Simulation summary

| crystal | space group | case | theory | volume [Å³ per atom] | measured |
|---|---|---|---|---|---|
| TlNbWO6 | Ima2 | - | r²SCAN | 15.8 | - |
| Cu2GaAlSe4 | I-42m | - | r2SCAN+rVV10 | 21.4 | - |
| Sc3MgAu2In3 | P-62m | no spin | r²SCAN | 20.7 | - |
| Mn3Al | Pm-3m | - | r²SCAN | 14.1 | - |
| Rb2WS4 (rubidium tetrathiotungstate) | P2_1/m | - | r²SCAN | 31.8 | Rb2WS4 (Pnma): volume = 29.87 Å³/atom (diffraction) |
| Lu3Ni | Cmcm | - | PBE | 24.2 | - |
| Ca4Pd3Si13 | P4mm | - | r²SCAN | 17.8 | - |
| TlCuTe2 | I-42d | - | r2SCAN+rVV10 | 30.9 | - |
| CsCoFeO4 | P31c | - | r²SCAN | 18.1 | - |
| SiB2O5 | I-4 | - | r²SCAN | 24.6 | - |
| Cs2KCrCl6 | Fm-3m | - | r2SCAN+U | 30.5 | - |
| SrMgF4 (strontium magnesium fluoride) | Cmc2_1 | - | r2SCAN+rVV10 | 13.1 | SrMgF4 (P21): volume = 13.31 Å³/atom (298 K, diffraction) |
| LiCuSbO4 | P2/c | - | r²SCAN | 11.3 | - |
| Mg2VReO6 | R3 | - | r²SCAN | 10.3 | - |
| Ni2UO6 | P312 | - | r2SCAN+rVV10 | 10.5 | - |
| Sc13Fe2Sb3 | P-6 | - | PBE | 22.1 | - |
| Na2MnF4 | P1 | - | r²SCAN | 12.9 | - |
| Pb2CuFeO4 | C2/c | - | r²SCAN | 14.6 | - |
| LaLuS3 | Pnma | - | r²SCAN | 24.4 | - |
| CaCo3O4 | Pmn21 | - | r2SCAN+U | 13.1 | - |
| Gd5Mn2O12 | C2/m | - | PBE | 13.3 | - |
| Ir3TeBr7 | P3m1 | - | r2SCAN+rVV10 | 26.4 | - |
| Ca2CrOsO6 | R3 | - | r²SCAN | 12.3 | - |
| Ho3Mg3PdIn2H | Amm2 | - | r²SCAN | 21.4 | - |